Calculated properties

Task: estimate the PBE+D3(BJ) result for Ir2Se3Te (P3m1).
Answer: ΔHf 0.1 eV per atom

Q: What does PBE give for Ti4CN3 (Cmmm) (+1.2% uniaxial strain along [001])?
A: The average volume per atom is 10 Å³ per atom.

Q: What does PBEsol give for Au5Sb (R32, no. 155) ((0001) plane strained biaxially by +1.6%) (remark: doubtful)?
A: The mean density of states in a window of roughly ±0.2 eV centred on EF is 0.246 states/eV per atom and the strain energy per atom is 2.449 meV/atom.

Q: What does PBEsol give for Ti2N2O (Cmc21, no. 36)?
A: The total (electronic + ionic) dielectric constant is 12.

Q: What does HSE06 give for β-HgS (F-43m)?
A: The theoretical energy gap is 0.0 eV.
Measurements on HgS (F-43m) find an optical gap of 0.54 eV (film, absorption edge from transmission and reflection).

Task: estimate the PBE result for HfSnO4 (P-4m2, no. 115).
Answer: theoretical energy gap 1.8 eV

Task: estimate the WC result for Nb2TaCo3 (Cm, no. 8) (remark: doubtful: it includes the strain energy of another functional's geometry).
Answer: ΔHf 0.0 eV per atom

Q: What does WC give for AlAs (aluminum arsenide) ((001) plane strained biaxially by +1%) (remark: doubtful: the result may have an error that comes from the set-up or the analysis)?
A: The CBM effective mass is 0.33 m₀.
When unstrained AlAs (F-43m) is measured, the electron mass is 0.35 m_e (density-of-states, approximate).

Q: What does r2SCAN give for La3FeAl2O9 (P4/mmm, no. 123) (P = 4 GPa)?
A: The mean density of states in a window of roughly ±0.4 eV centred on EF is 0.164 states/eV per atom and the spin polarization near the Fermi level is -54.25 %.

Task: estimate the PBEsol result for Al2SiO5 (Cmcm, no. 63).
Answer: total energy with respect to the P-1 structure 78.04 meV/atom

Q: What does PBE give for Mn2Pd3Ag3 (I4mm, no. 107)?
A: The lattice parameter a is 3.997 Å, the c lattice constant is 16.10 Å, the theoretical density is 9.717 g/cm3, the ⟨dNN⟩ is 2.769 Å, the shortest bond length from Mn to its first coordination sphere is 2.718 Å and the longest Mn–neighbour distance in the first coordination sphere is 2.980 Å.

Task: estimate the PET-OMAD-S (machine-learned potential) result for YGa5N6 (P-3m1) (remark: without LO-TO splitting).
Answer: highest phonon wavenumber at q = 0 (without LO–TO splitting) 645 cm^-1

Task: estimate the PBE0 result for CdZnSeTe (Pmm2, no. 25).
Answer: theoretical energy gap 2.0 eV

Q: What does PBE0 give for NdOBr (neodymium oxybromide) (Cmme, no. 67) (uniaxially strained by -0.75% along [100])?
A: The theoretical energy gap is 5.3 eV.

Q: What does PBE give for HInO2 (Pnnm, no. 58) (remark: doubtful: it includes the strain energy of another functional's geometry)?
A: The ΔHf is -1.4 eV per atom.

Q: What does LDA give for Ga2SeS (P-6m2)?
A: The ΔHf is -0.6 eV per atom.

Q: What does PBE0@PBE give for Ge3N4 (germanium(IV) nitride) (I-43d, no. 220) ((111) plane strained biaxially by -1.5%)?
A: The theoretical energy gap is 4.3 eV.

Task: estimate the PBE result for Cu5Ta3 (P-6m2, no. 187).
Answer: theoretical density 11.88 g/cm3, ⟨dNN⟩ 2.491 Å, lattice parameter a 4.238 Å, c lattice constant 7.733 Å and d_avg (Ta site to first-shell neighbours) 2.719 Å

Q: What does r2SCAN give for Li2MnVO5 (P4/nmm, no. 129)?
A: The net magnetization is 0.4 μ_B/atom.

Task: estimate the LDA result for In8SeS7 (P3m1, no. 156) (P = 0.5 GPa).
Answer: theoretical energy gap 0.6 eV

Q: What does GFN1-xTB (tight binding) give for NbMo3S7Se (Pm, no. 6) ((001) plane strained biaxially by -3%) (remark: doubtful: it relaxed to a cell whose proportions differ from the given one's by over 8%)?
A: The average volume per atom is 17 Å³ per atom.

Task: estimate the CHGNet 0.3.0 (machine-learned potential) result for SrLaFeTiO6 (F-43m, no. 216) (uniaxially strained by -1.5% along [111]).
Answer: average volume per atom 12 Å³ per atom

Task: estimate the GFN1-xTB (tight binding) result for WMoSSe3 (P3m1, no. 156) (uniaxially strained by -1% along [11-20]).
Answer: average volume per atom 19 Å³ per atom

Task: estimate the r2SCAN result for wurtzite gallium(III) arsenide (remark: doubtful: it includes the strain energy of another functional's geometry).
Answer: ΔHf -0.4 eV per atom
As measured, GaAs (F-43m) has a formation enthalpy of -71 kJ/mol (298 K).